{"compound": "ScBr3", "space_group": "R-3", "method": "r2SCAN+D3(BJ)", "cell volume per atom [A^3/atom]": 30.2}
{"compound": "gamma-TeO2", "space_group": "P2_12_12_1", "method": "r2SCAN+D4", "cell volume per atom [A^3/atom]": 15.4, "experimental value": "volume = 15.23 Å³/atom (diffraction)"}
{"compound": "TiCoNiAl5", "space_group": "I4mm", "method": "MACE-MPA-0 (machine-learned potential)", "cell volume per atom [A^3/atom]": 13.8}
{"compound": "Ti2Te3", "space_group": "C2/m", "method": "PBEsol", "cell volume per atom [A^3/atom]": 23.4}